Formula; Space group; Case; Method; Calculated VBM–CBM gap [eV]; experiment
hexagonal BiClSe; P6₃mc, No. 186; -; HSE06+D3(BJ); 1.88; -
orthorhombic FRb; Cmcm, No. 63; -; PBE0; 8.78; FRb (rock salt, Fm-3m): band gap = 10.3 eV (mostly low-temperature values)
rhombohedral BiMnNi₆; R3̄m, No. 166; 2 + 2 superlattice; optPBE-vdW; 0.00; -
Zn2TaN3; Cmc21; -; HSE06; 3.47; Zn2TaN3 (alloy, P63mc): band gap = 2.4 eV (film, UV-Vis absorption)
CrMoAs4; P-6m2; 1 + 1 superlattice; HSE06; 0.00; -
tetragonal BaCsSb; P4/nmm, No. 129; -; WC; 0.94; -
orthorhombic TeTi₃; Cmcm, No. 63; -; HSE06; 0.00; -
ZrTiTe2; P-6m2; 3 + 3 superlattice; r²SCAN; 0.00; -
monoclinic Al₄Co₂Ni₃Pt₃; Pm, No. 6; 1 + 1 superlattice; r²SCAN; 0.00; -
tetragonal GeLaRu; P4/nmm, No. 129; -; HSE06; 0.00; -
CsRbC2N2; Pm; 1 + 1 superlattice; HSE06; 6.30; -
tetragonal GeNbO₄; P4̄2₁m, No. 113; 2 + 2 superlattice; sX-LDA; 0.00; -
Co2Al2SiGe; P4/nmm; 2 + 2 superlattice; r²SCAN; 0.00; -
orthorhombic GaLaSe₂; Pmn2₁, No. 31; -; HSE06; 2.21; -
ScAlTe3; Pmm2; 2 + 2 superlattice; r²SCAN; 1.32; -
CaLaGa4; F-43m; -; HSE12; 0.00; -
orthorhombic AsMgPSi; I2₁2₁2₁, No. 24; 1 + 1 superlattice; r²SCANh; 2.01; -
chalcopyrite AgAlS2; I-42d; -; HSE06; 3.17; band gap = 3.19 eV (single crystal, 300 K, thermoreflectance)
tetragonal CuGaNSr; P4/nmm, No. 129; -; HSE12s; 0.00; -
D03 TaW₃; -; -; OFR2; 0.00; -
cubic BiCuSr₂; Fm3̄m, No. 225; -; r²SCAN; 0.27; -
H₂S₂Sr; -; sheet, two layers, parallel, H over S; LDA; 3.34; -
W4RuRhAg2; P4/mmm; 1 + 1 superlattice; HSE06; 0.00; -
tetragonal Mg₂Pd₃Ta; P4/mmm, No. 123; -; r²SCAN+SOC; 0.00; -